We ran PBE+D3(BJ) on an atomically thin sheet of Ge1 In6 S1 Se4 and found that its density of states within about 0.2 eV of the Fermi energy is 0.154 states/eV per atom.
When tetragonal C1 Si1 Sn2 (P4̄m2) is calculated with PBEsol (remark: doubtful), the density of states within about 0.2 eV of the Fermi energy is 0.108 states/eV per atom.
We ran r2SCAN on HfTi3O8 (Immm) (+1.5% uniaxial strain along [010], other dimensions held) and found that its reciprocal of the direction-averaged inverse hole effective mass is 2.883 m_e.
When 24R-SiC is calculated with LDA, the V/N is 10.2 Å³/atom. When SiC (R3m) is measured, the volume is 10.37 Å³/atom (24-layer polytype, diffraction).
When a sheet of BiGe2SbS5 (on the lattice of InGe2SbS5) is calculated with r2SCAN (remark: doubtful), the E_vac − E_CBM is 4.60 eV.
We ran B3LYP on NaAuSe (P4/nmm) (remark: doubtful: the run may have ended in a false, metastable or unconverged electronic or spin state) and found that its calculated band gap E_g is 0.00 eV.
We ran PBEsol on tetragonal Nb1 O4 Zr1 (P4̄m2) (-1.2% biaxial strain in the (001) plane) and found that its lattice parameter along the a axis is 3.516 Å, its lattice parameter c is 5.093 Å, its theoretical density is 6.545 g cm⁻³, its average nearest-neighbor distance is 2.046 Å, its distance from zirconium to the closest atom in its first coordination shell is 2.063 Å and its longest Zr–neighbour distance in the first coordination sphere is 2.063 Å.
When rhombohedral Fe3 In1 O6 (R3) is calculated with PBE+U (remark: doubtful), the reciprocal of the direction-averaged inverse hole effective mass is 1.515 m_e.
When rhombohedral Ge1 Se1 Sn1 Te1 (R3m) (+3% uniaxial strain along [0001], other dimensions held) is calculated with PBE, the lowest zone-center optical phonon frequency (negative if imaginary) is 50.15 1/cm.
When 2H-GeC (started as wurtzite) is calculated with PET-MAD-S 1.6 (machine-learned potential) (remark: doubtful: it includes the strain energy of another functional's geometry), the relative energy vs. the P63/mmc polymorph is -427.3 meV atom⁻¹.
We ran r2SCAN on rhombohedral C5 Ta2 Ti2 V1 (R3̄m) (+1.5% biaxial strain in the (0001) plane, other dimensions held) and found that its average nearest-neighbor distance is 2.188 Å, its distance from carbon to the closest atom in its first coordination shell is 2.150 Å and its longest C–neighbour distance in the first coordination sphere is 2.230 Å.
We ran PBEsol on tetragonal Br1 I2 Pb1 Tl1 (P4/mmm) (at 1.5 GPa) and found that its lattice parameter along the a axis is 6.075 Å, its lattice parameter c is 5.647 Å, its theoretical density is 5.937 g cm⁻³, its average nearest-neighbor distance is 3.174 Å, its distance from iodine to the closest atom in its first coordination shell is 3.038 Å and its longest I–neighbour distance in the first coordination sphere is 3.038 Å.
When zinc-blende ZnO is calculated with PBEsol, the G_H is 39.58 GPa, the E_Hill is 108.8 GPa, the elastic stiffness c11 is 170.7 GPa, the elastic stiffness c12 is 132.5 GPa and the elastic stiffness c44 is 64.23 GPa. As measured, ZnO (P63mc) has a Young's modulus of 123.5 GPa (ceramic, pore-free). As measured, ZnO (hexagonal, P63mc) has a shear modulus of 45 GPa (293 K, polycrystal average from single-crystal data).
We ran HSE06 on Sn2SSe3 (Pm) (+2.4% uniaxial strain along [001]) (remark: doubtful: the k-points may have missed a band edge, or a crossing of bands) and found that its calculated band gap E_g is 1.13 eV.
We ran r2SCAN on trigonal Al2 In1 N4 Sc1 (P3m1) (-1% biaxial strain in the (10-10) plane) and found that its reciprocal of the direction-averaged inverse hole effective mass is 0.855 m_e, its energy difference ΔE with respect to the unstrained lattice is 2.388 meV atom⁻¹ and its average of the two in-plane principal stresses (tension taken as positive) is -3.042 GPa.
We ran PBE on orthorhombic Hf3 N4 Zr1 (Cmmm) (at 1.5 GPa) and found that its density of states within about 0.2 eV of the Fermi energy is 0.324 states/eV per atom.